Computed values

ordered Hf0.75Zr0.25O2 (space group P1, #1), P1 order with 50% unlike pairs | GGA-PBEsol | unit-cell parameter a: 5.090 angstrom | cell parameter along the b axis: 5.172 angstrom | c: 5.257 angstrom | calculated density: 9.183 g cm⁻³ | average nearest-neighbor distance: 2.070 angstrom
Co4SiGe3 (space group Cm) | GGA-PBEsol | unit-cell parameter a: 11.51 angstrom | cell parameter along the b axis: 3.643 angstrom | c: 4.852 angstrom | calculated density: 7.969 g cm⁻³ | average nearest-neighbor distance: 2.337 angstrom | conventional-cell β: 99.42 degrees
HfSiC2 (space group P3m1) | GGA-PBEsol | unit-cell parameter a: 3.304 angstrom | c: 10.95 angstrom | calculated density: 7.398 g cm⁻³ | average nearest-neighbor distance: 1.971 angstrom
GaAlNP (space group Pmc21, #26), -1.5% biaxial strain in the (001) plane | GGA-PBEsol | unit-cell parameter a: 3.453 angstrom | cell parameter along the b axis: 5.947 angstrom | c: 5.729 angstrom | calculated density: 3.999 g cm⁻³ | average nearest-neighbor distance: 2.028 angstrom | shortest Al–X distance (X in the first shell): 1.894 angstrom
zirconium oxide (ZrO2) (space group P42/nmc, #137), at 5 GPa | GGA-PBEsol | unit-cell parameter a: 3.553 angstrom | c: 5.105 angstrom | calculated density: 6.351 g cm⁻³ | average nearest-neighbor distance: 2.067 angstrom | shortest Zr–X distance (X in the first shell): 2.067 angstrom | distance from zirconium to the furthest atom in its first coordination sphere: 2.067 angstrom; vs measured: ZrO2 (P42/nmc) at ambient pressure: a = 3.599, c = 5.159 Å (powder X-ray diffraction); ZrO2 (tetragonal, P42/nmc) at ambient pressure: density 6.1 g/cm³
stishovite (SiO2), at 9 GPa | GGA-PBE | unit-cell parameter a: 4.179 angstrom | c: 2.678 angstrom | calculated density: 4.266 g cm⁻³ | average nearest-neighbor distance: 1.765 angstrom | shortest Si–X distance (X in the first shell): 1.765 angstrom | distance from silicon to the furthest atom in its first coordination sphere: 1.806 angstrom; vs measured: SiO2 (rutile, P42/mnm) at ambient pressure: a = 4.177, c = 2.665 Å (300 K); SiO2 (stishovite, P42/mnm) at ambient pressure: density 4.29 g/cm³ (from X-ray cell)
Au-Ag-In-Sn compound Au3Ag2In2Sn3 (space group Pm, #6), at 1.5 GPa | r²SCAN | unit-cell parameter a: 5.770 angstrom | cell parameter along the b axis: 4.049 angstrom | c: 9.948 angstrom | calculated density: 10.41 g cm⁻³ | average nearest-neighbor distance: 2.845 angstrom | shortest Sn–X distance (X in the first shell): 2.785 angstrom
SnNCl (space group P3m1, #156), -1% uniaxial strain along [1-100] | PBE+D3(BJ) | unit-cell parameter a: 3.391 angstrom | c: 5.529 angstrom | calculated density: 5.032 g cm⁻³ | average nearest-neighbor distance: 2.281 angstrom | shortest Cl–X distance (X in the first shell): 2.686 angstrom | distance from chlorine to the furthest atom in its first coordination sphere: 2.808 angstrom
Ba2IrO4 (space group I4/mmm) | LDA | unit-cell parameter a: 3.946 angstrom | c: 13.06 angstrom | calculated density: 8.669 g cm⁻³ | average nearest-neighbor distance: 2.168 angstrom | shortest Ir–X distance (X in the first shell): 1.973 angstrom | distance from iridium to the furthest atom in its first coordination sphere: 2.031 angstrom; vs measured: a = 4.03, c = 13.333 Å (K2NiF4-type layered perovskite, tetragonal)
ordered Cd0.5Zn0.5O (space group P-4m2, #115) | LDA (remark: doubtful) | unit-cell parameter a: 3.320 angstrom
InB2N3 (space group P3m1, #156), -3.6% uniaxial strain along [0001] | GGA-PBEsol | unit-cell parameter a: 2.874 angstrom | c: 14.26 angstrom | calculated density: 5.811 g cm⁻³ | average nearest-neighbor distance: 1.598 angstrom | shortest B–X distance (X in the first shell): 1.437 angstrom | distance from boron to the furthest atom in its first coordination sphere: 1.729 angstrom
lanthanum lutetium aluminum sulfide (La2LuAl3S9) (space group Cmmm, #65), at 6 GPa | GGA-PBE | unit-cell parameter a: 6.442 angstrom | cell parameter along the b axis: 19.64 angstrom | c: 4.526 angstrom | calculated density: 4.768 g cm⁻³ | average nearest-neighbor distance: 2.408 angstrom
Be-Cu-Al compound Be4CuAl (space group F-43m, #216) | GGA-PBE | unit-cell parameter a: 6.133 angstrom | calculated density: 3.644 g cm⁻³ | average nearest-neighbor distance: 2.293 angstrom | shortest Cu–X distance (X in the first shell): 2.543 angstrom | distance from copper to the furthest atom in its first coordination sphere: 2.656 angstrom
ruthenium carbide (Ru3C) (space group Cmcm, #63), at 6 GPa | GGA-PBE | unit-cell parameter a: 2.743 angstrom | cell parameter along the b axis: 8.937 angstrom | c: 7.542 angstrom | calculated density: 11.33 g cm⁻³ | average nearest-neighbor distance: 2.090 angstrom | mean bond length between the Ru site and its 2 nearest neighbours: 2.093 angstrom
K2NiF4-type Sr2ZrO4, at 4 GPa | GGA-PBE | unit-cell parameter a: 4.108 angstrom | c: 12.71 angstrom | calculated density: 5.119 g cm⁻³ | average nearest-neighbor distance: 2.161 angstrom
cubic perovskite PbHfO3, at 16 GPa | GGA-PBEsol | unit-cell parameter a: 4.006 angstrom | calculated density: 11.20 g cm⁻³ | average nearest-neighbor distance: 2.169 angstrom | shortest O–X distance (X in the first shell): 2.003 angstrom | distance from oxygen to the furthest atom in its first coordination sphere: 2.003 angstrom | ΔV/V0: -7.209 %
sodium silver chloride (Na3Ag2Cl5) (space group C2/m, #12) | GGA-PBE | unit-cell parameter a: 13.14 angstrom | cell parameter along the b axis: 4.031 angstrom | c: 9.802 angstrom | calculated density: 3.388 g cm⁻³ | average nearest-neighbor distance: 2.817 angstrom | conventional-cell β: 119.3 degrees
ordered SnS0.75Se1.25 (space group Cm, #8) | rev-vdW-DF2 | unit-cell parameter a: 24.94 angstrom | cell parameter along the b axis: 3.802 angstrom | c: 6.574 angstrom | calculated density: 5.333 g cm⁻³ | average nearest-neighbor distance: 2.667 angstrom | conventional-cell β: 105.2 degrees
Ti2Si3C5 (space group P3m1) | r²SCAN | unit-cell parameter a: 3.171 angstrom | c: 13.13 angstrom | calculated density: 3.486 g cm⁻³ | average nearest-neighbor distance: 1.917 angstrom | shortest Ti–X distance (X in the first shell): 1.979 angstrom | distance from titanium to the furthest atom in its first coordination sphere: 2.092 angstrom
Pb2HfTiO6 (space group P4mm) | LDA | unit-cell parameter a: 5.587 angstrom | c: 4.141 angstrom | calculated density: 9.466 g cm⁻³ | average nearest-neighbor distance: 2.032 angstrom | shortest O–X distance (X in the first shell): 1.768 angstrom | distance from oxygen to the furthest atom in its first coordination sphere: 2.166 angstrom
ordered W0.75Mo0.25Si2 (space group C2/m, #12), -1.5% biaxial strain in the (010) plane | GGA-PBEsol | unit-cell parameter a: 8.900 angstrom | cell parameter along the b axis: 9.101 angstrom | c: 4.450 angstrom | calculated density: 9.266 g cm⁻³ | average nearest-neighbor distance: 2.559 angstrom | shortest Si–X distance (X in the first shell): 2.552 angstrom
FeLa2BiO6 (space group R-3) | r²SCAN | unit-cell parameter a: 6.005 angstrom | c: 13.92 angstrom | calculated density: 7.319 g cm⁻³ | average nearest-neighbor distance: 2.133 angstrom | shortest O–X distance (X in the first shell): 2.035 angstrom | distance from oxygen to the furthest atom in its first coordination sphere: 2.035 angstrom
barium zirconium lead oxide (Ba2ZrPbO6) (space group P4/mmm, #123), at 8 GPa | GGA-PBEsol | unit-cell parameter a: 5.878 angstrom | c: 4.177 angstrom | calculated density: 7.698 g cm⁻³ | average nearest-neighbor distance: 2.234 angstrom | mean bond length between the Pb site and its 6 nearest neighbours: 2.107 angstrom
Pt-Ni-Cu-Al compound Pt2NiCuAl5 (space group P3m1, #156), -1.5% uniaxial strain along [0001] | GGA-PBEsol | unit-cell parameter a: 4.079 angstrom | c: 10.10 angstrom | calculated density: 7.388 g cm⁻³ | average nearest-neighbor distance: 2.458 angstrom | shortest Ni–X distance (X in the first shell): 2.380 angstrom | distance from nickel to the furthest atom in its first coordination sphere: 2.905 angstrom